Computed values

HSE06 run on Ag6GeSO8 [No. 141], (001) in-plane biaxial strain of +1% finished: computed band gap = 0.76 eV
HSE06 run on GaB3N2P2, sheet, +2% uniaxial strain in its plane, at right angles to a shortest lattice vector (remark: doubtful) finished: electron affinity = 3.20 eV
HSE06 run on NbRuCu4 [No. 216] finished: density of states within about 0.2 eV of the Fermi level = 0.428 states/eV per atom
LC-ωPBE run on Bi2TaNbO8 [No. 13] finished: computed smallest direct gap = 9.575 eV
r2SCAN+D3(BJ) run on C2H5N7O4 [No. 14] (remark: without LO-TO splitting) finished: highest zone-center phonon frequency = 3427 cm-1
N12 run on URhSn [P-62m] finished: density of states within about 0.2 eV of the Fermi level = 1.607 states/eV per atom, spin polarisation near the Fermi level = 83.76 %, largest spin moment on one atom = 2.104 μB; vs experiment: ordered moment 2.1 μB (for U, neutron scattering)
r2SCAN run on Mg4CdHgSn2Se8 [Pm], on the lattice of Mg4CdHgZn2Se8 (remark: doubtful: a control may not isolate what it is meant to, or may not be quite as described) finished: hole mass (harmonic mean over directions) = 0.194 m_e
PET-OMat-S (machine-learned potential) run on Cs2Rh2NiS4 [Cmcm] finished: bulk modulus = 23 GPa
HSE06 run on Ni2Pd2Au3In2 [P-1], P-1 order with 57% unlike pairs (remark: doubtful: it includes the strain energy of another functional's geometry) finished: energy relative to the Cm order = -8.297 meV/atom
HISS run on Ba2Au6AlTl5 [No. 6] finished: computed band gap = 0.00 eV
PBEsol run on Cd3Mg3S2Se4 [No. 156], -1% uniaxial strain parallel to [11-20] finished: hole mass (harmonic mean over directions) = 0.441 m_e, energy relative to the unstrained cell = 0.400 meV/atom, uniaxial stress, positive in tension = -0.447 GPa
MS-PBEl run on Ta5Ga2C3 [No. 166] finished: density of states within about 0.2 eV of the Fermi level = 0.219 states/eV per atom
r2SCAN run on Sr2Sc2O5 [P4/mmm] finished: onset of strong absorption (10 per μm) = 4.778 eV, reflectance at 589 nm = 11.86 %, refractive index at 589 nm = 2.050, extinction coefficient at 589 nm = 0.000, refractive index at 193 nm = 2.723, extinction coefficient at 193 nm = 1.156
MVS run on CaAgSb [No. 62] finished: onset of strong absorption (10 per μm) = 1.955 eV, reflectance at 589 nm = 42.12 %, refractive index at 589 nm = 4.530, extinction coefficient at 589 nm = 0.852, refractive index at 193 nm = 1.389, extinction coefficient at 193 nm = 1.668
DD-PBE0 run on Ca2MgO3 [No. 164] finished: computed band gap = 6.66 eV
r2SCAN run on NaLiPb2S3 [No. 8] finished: formation energy = -0.96 eV/atom
HSE06+D3 run on CH4N2Se [P4/nmm] finished: volume = 12.2 Å³/atom
HSE06 run on B7AlAs2Sb6 [No. 6] finished: computed smallest direct gap = 0.523 eV
PBEsol run on VRu2Ga [No. 131] finished: energy relative to the Fm-3m order = 48.88 meV/atom
PBEsol run on Mg8SnSi3O16 [No. 6] finished: mean electron effective mass = 0.52 m_e
r2SCAN+D3(BJ) run on CO2 [No. 62], external pressure of 1 GPa finished: mean electron effective mass = 0.82 m_e
r2SCAN run on MnFe3B4 [No. 12] finished: formation energy = -0.33 eV/atom
r2SCAN run on Ti3NbSi2 [No. 63] finished: volume = 15.6 Å³/atom
r2SCAN+rVV10 run on MnPt2PdCo2 [No. 99] (remark: doubtful) finished: orbital moment of the most magnetic element = 0.012 μB
r2SCAN+D3(BJ) run on WTa2S2Se4 [No. 8] finished: mean distance from the Ta site to its 6 nearest neighbours = 2.539 Å
HSE06+D3 run on AlIn3Br12 [No. 5], (100) in-plane biaxial strain of +2.4%, no out-of-plane cell relaxation finished: computed smallest direct gap = 3.855 eV, energy relative to the unstrained cell = 6.408 meV/atom, mean in-plane stress, positive in tension = 1.203 GPa
PBEsol+DMFT run on CrTi2NbN4 [No. 160] finished: largest lasting moment of a d shell in the paramagnet = 2.423 μB, largest instantaneous moment of a d shell = 2.765 μB
r2SCAN run on MgAl2Se4 [No. 46], C2 site ordering finished: computed band gap = 2.10 eV
PET-OMat-S (machine-learned potential) run on TiPtAg2 [No. 11] finished: bulk modulus = 123 GPa
rev-vdW-DF2 run on W2S3Se [No. 156] finished: formation energy = -0.85 eV/atom
PBEsol run on FePt3 [P4/mmm] finished: lattice constant a = 3.866 Å, lattice constant c = 3.825 Å, density = 18.62 g/cm³, mean distance to the nearest neighbour = 2.719 Å; vs experiment: FePt3 (isoferroplatinum, Pm-3m): density 18.42 g/cm³ (calculated from X-ray cell)
PBEsol run on TaMo6 [No. 139] (remark: without LO-TO splitting) finished: highest zone-center phonon frequency = 269 cm-1